Computed values

Formula  Symmetry  Case  Theory  Remark  Electron affinity [eV]  observed
β-tin nitride  -  (0001) face, film thickness 8.7 Å  LAK  -  5.63  -
As  -  sheet, under +2% of biaxial strain in its plane  HSE06+D3(BJ)  -  3.73  -
Ga₂SeS  P3m1, No. 156  free-standing 2D crystal, 2-layer  PBE+D3  doubtful  3.85  -
rhombohedral bismuth(III) selenide  R3̄m, No. 166  free-standing 2D crystal, 1L  HSE06@PBE  -  4.84  -
SnSi2Ge3  Imm2  (010) surface, 6.1 Å film, hydrogen-capped  HSE06@PBE  -  3.02  -
In3Sb3SeS2Te6  -  sheet  GGA-PBEsol  doubtful  5.14  -
NiCoF₄  Cmmm, No. 65  (010) face, film thickness 13.3 Å  GGA-PBE  -  5.91  -
3R-indium monoselenide  -  free-standing 2D crystal, 3-layer  PBE+D3(BJ)  -  4.69  InSe (layered, R3m): electron affinity = 4.45 eV (few layers)
lead tetrafluoride  I4/mmm, No. 139  free-standing 2D crystal, 2-layer  r2SCAN+D3(BJ)  -  8.02  -
mercury telluride  F4̄3m, No. 216  (110) face, film thickness 7.1 Å  LDA  -  3.82  HgTe (F-43m): electron affinity = 5.5 eV
GaInS₂  P3̄m1, No. 164  free-standing 2D crystal, 3-layer  PBE+D3  doubtful  4.32  -
MoSeTe  P3̄m1, No. 164  free-standing 2D crystal, 3-layer  rVV10  doubtful  3.82  -
Si₂CGe  P3m1, No. 156  (112̄0) face, film thickness 6.8 Å  GGA-PBEsol  -  4.40  -
hexagonal gallium nitride  -  (101̄0) face, film thickness 8.4 Å  GGA-PBE  -  4.17  electron affinity = 4.06 eV ((10-10) face, scanning tunnelling spectroscopy in vacuum)
Ga₂S₂Se  Imm2, No. 44  (100) face, film thickness 3.7 Å  LDA  -  3.75  -
AlGaNAs  P3m1, No. 156  (112̄0) face, film thickness 7.1 Å  optB88-vdW  -  4.76  -
indium nitride  -  slab cut parallel to the (101̄0) plane, about 12 Å thick, with aluminum in place of the outermost indium  GGA-PBE  -  4.66  -
Ta2O5  Cmmm  (010) surface, 13.0 Å film  GGA-PBEsol  -  4.78  Ta2O5 (phase not stated): electron affinity = 3.3 eV
lead(II) sulfide  P6₃mc, No. 186  (101̄0) face, film thickness 10.7 Å  GGA-PBE  -  4.15  PbS (Fm-3m): electron affinity = 4.6 eV (300 K)
hafnia  Pbca, No. 61  (001) face, film thickness 5.1 Å  r²SCAN  -  3.88  HfO2 (phase not stated): electron affinity = 2.7 eV
θ-aluminum oxide  -  (100) face, film thickness 5.8 Å  HSE06@PBE  -  2.46  Al2O3 (phase not stated): electron affinity = 1.35 eV
rock-salt rubidium bromide  -  (001) face, film thickness 17.0 Å  HSE  -  1.26  -
WSeTe  P6₃mc, No. 186  free-standing 2D crystal, 1L  LDA  doubtful  3.98  -
Nb₂S₅  Pmmn, No. 59  (010) face, film thickness 7.5 Å  HSE  doubtful: the step to a band edge, which was taken from another method's bands, may not hold here  5.52  -
GaAlAs2  Cm  (010) surface, 6.0 Å film  MS2  -  4.99  -
calcium plumbate  Pbam, No. 55  (010) face, film thickness 9.7 Å  GGA-PBE  -  3.14  -
Ga₃P₂As  Cmc2₁, No. 36  (110) face, film thickness 11.4 Å  HSE06@PBE  -  3.63  -
TlGaAlP3  Imm2  (010) surface, 8.0 Å film  r2SCAN+D3(BJ)  -  4.01  -
Bi₂BrI₅  Cm, No. 8  free-standing 2D crystal, 2-layer  PBE+D3(BJ)  doubtful  4.14  -
ZnCl2  P42/nmc  sheet, 1 layer  HSE06@PBE  -  3.02  -
PtPBr  P3m1, No. 156  free-standing 2D crystal, 3-layer  rSCAN  doubtful  4.71  -
gallium selenide  -  free-standing 2D crystal  HSE06@PBE  -  3.60  -